compound	symmetry	case	method	remark	result	expt.
silicon dioxide	P6222	(10-10)-plane biaxial strain: +0.8%	non-SCC DFTB (tight binding)	-	volume 13 Å³ per atom	unstrained SiO2 (P6222): volume 13.23 Å³/atom (diffraction)
ordered Ba0.5Ca0.5VO3	P-6m2	-	DFT-LDA	doubtful	density of states within about 0.2 eV of the Fermi level 0.475 states/eV per atom; spin polarisation near the Fermi level 73.76 %	-
4H-carborundum	-	-	GFN1-xTB (tight binding)	-	energy relative to the R3m structure -396.9 meV/atom	-
Ge2C3	R3m	-	r2SCAN meta-GGA	-	density of states within about 0.2 eV of the Fermi level 0.151 states/eV per atom	-
copper antimony diselenide	R3m	-	GGA-PBE	-	volume 27 Å³ per atom	-
molybdenum zirconium sulfide (MoZrS4)	-	nanosheet, keeping the HfZrS4 lattice	GGA-PBEsol	-	net moment 0.3 μB per atom	-
ordered Si0.375Ge0.625	Cm	(001)-plane biaxial strain: +1%	r2SCAN meta-GGA	-	energy relative to the unstrained cell 2.168 meV/atom; mean in-plane stress, positive in tension 1.704 GPa	-
Ag2PdSn	Pm	-0.8% uniaxial strain along [100]	MACE-MPA-0 (machine-learned potential)	-	energy relative to the unstrained cell 0.208 meV/atom; uniaxial stress, positive in tension -0.454 GPa	-
Co2Si-type dinickel germanide	-	(010)-plane biaxial strain: +0.75%	CHGNet 0.3.0 (machine-learned potential)	-	energy relative to the unstrained cell 0.381 meV/atom; mean in-plane stress, positive in tension 0.698 GPa	-
Cd2SbTaAs4	Pmm2	-	GGA-PBEsol	-	volume 28 Å³ per atom	-
Au2HgSiTe4	I-42m	-	WC	-	energy of formation 0.1 eV per atom	-
Ta-W-Mo compound Ta2WMo2	Fmmm	-	GGA-PBEsol	-	volume 16 Å³ per atom	-
SnNF	F-43m	-	GGA-PBE	-	theoretical band gap 0.4 eV	-
B2 LaHg	-	-	PBEsol+D3(BJ)	-	volume 27 Å³ per atom	volume 28.85 Å³/atom (diffraction)
ordered AlAs0.5Sb0.5	R3m	+4.5% shear deformation between [1-100] and [0001]	PET-OMAD-S (machine-learned potential)	without LO-TO splitting	top optical phonon 350 cm⁻¹	-
ordered CdSe0.5Te0.5	P-4m2	-	GGA-PBEsol	-	volume 31 Å³ per atom	-